Calculated properties

crystal; space group; theory; remark; result; experiment
LuSeI; Pmmn, #59; vdW-DF3-opt2; -; ΔHf -1.61 eV atom⁻¹; -
LaScSi; P4/nmm; r²SCAN; -; net spin moment 0.55 μ_B/atom; -
Ni2LaSrN2; P-4m2, #115; r²SCAN; -; "maximum on-site magnetic moment 0.45 Bohr magnetons; magnetization 0.12 T; abs(P(EF)) 81 %; energy of the lowest non-ferromagnetic order relative to the ferromagnetic state 3 meV per magnetic atom"; -
ClV⁺ in 3C-SiC with back C at (−1.3, −1.3, 0)% strain; -; VASP (HSE06); -; "zero-field splitting parameter D 2664 MHz; transverse ZFS E 572 MHz; ¹³C isotropic hyperfine constant a at the C1 site 60.5 MHz; ¹³C anisotropic hyperfine parameter b (C1 site) 30.8 MHz"; -
ZnK4O3; Aea2, #41; r²SCAN; -; "density 2.63 g/cm^3; cohesive energy 3.00 eV atom⁻¹"; -
ZnIr2B2; I4/mmm, #139; r²SCAN; -; ΔHf -0.22 eV atom⁻¹; -
BaSb2F12; P-1, #2; HSE; -; calculated band gap 7.38 eV; -
Sn impurity in Ag at 110 °C; -; our DFT code (LDA); -; "relaxation volume of the impurity atom 5.85 Å³; attempt frequency ν0 2.29 THz; impurity diffusion activation energy 1.66 eV; log10 solute diff. coeff. (cm2/s) -23.74"; -
RhIrP; F-43m; r²SCAN; -; ΔHf -0.67 eV atom⁻¹; -
Sc2La3Ge3; P4/mmm, #123; r²SCAN; the magnetic order is undecided; net spin moment 0.10 μ_B/atom; -
LaTeBr(001) surface; Pmmn, #59; r2SCAN+D4; -; VBM depth below vacuum 6.09 eV; -
SnPbSrF6; Aem2, #39; r2SCAN+rVV10; -; "density 6.07 g/cm^3; energy relative to competing phases 2 meV atom⁻¹; cohesive energy 4.65 eV atom⁻¹"; -
MnIBr; P2/m, #10; r2SCAN+rVV10; -; calculated band gap 2.18 eV; -
TiKS2; R-3m, #166; GGA-PBE; -; ΔHf -1.36 eV atom⁻¹; -
CaMo2Si2C; P4/mmm; GGA-PBE; -; net spin moment 0.00 μ_B/atom; -
YCuOSe; P4/nmm; HSE; -; calculated smallest valence-to-conduction band separation at the same k-point 2.50 eV; optical gap = 2.58 eV (polycrystal, bulk)
SnCuIrZr; F-43m, #216; r²SCAN; -; calculated band gap 0.30 eV; -
10^18.1 cm⁻³ Zn-doped GaAs from growth at 600 °C and anion share 0.55; -; our DFT code (r2SCAN); -; "log₁₀ of the valence-band hole concentration in cm⁻³ 18.04; acceptor binding energy 0.0222 eV; thermodynamic supersaturation -0.864 eV"; -
GaAs, doped with 10^20.7 cm⁻³ Zn, grown at 1000 °C with anion share 0.83 and 10^−2 bar of hydrogen, annealed at 500 °C; -; HSE (33% exact exchange) defect energies in mass action; -; "log₁₀ of the valence-band hole concentration in cm⁻³ 20.49; log10 concentration at the solubility limit (at./cm³) 20.16; thermodynamic supersaturation 0.265 eV"; -
MgSrF4; Cmc21, #36; r²SCAN; -; volume per atom 13.3 Å^3/atom; MgSrF4 (P21): volume = 13.20 Å³/atom (150 K, diffraction)
SnTiO4; Cmmm, #65; r2SCAN+rVV10; -; calculated band gap 2.23 eV; -
NbAsSe2; R-3m, #166; r²SCAN; the magnetic order is undecided; "maximum on-site magnetic moment 0.55 Bohr magnetons; magnetization 0.11 T; abs(P(EF)) 67 %; energy of the lowest non-ferromagnetic order relative to the ferromagnetic state 1 meV per magnetic atom"; -
Ac4(AsO3)3(AsO4); P1; r²SCAN; -; "density 6.98 g/cm^3; energy relative to competing phases 32 meV atom⁻¹; cohesive energy 5.64 eV atom⁻¹"; -
BiCaNaCl6; P312, #149; r2SCAN+rVV10; -; "mh* along the heaviest direction 1.27 m_e; energy separation to the next band at the valence band maximum 0.63 eV; minimum energy separation to the next conduction band for states near the CBM 0.11 eV; smallest separation ΔE_min to the next band for near-edge hole states 0.54 eV"; -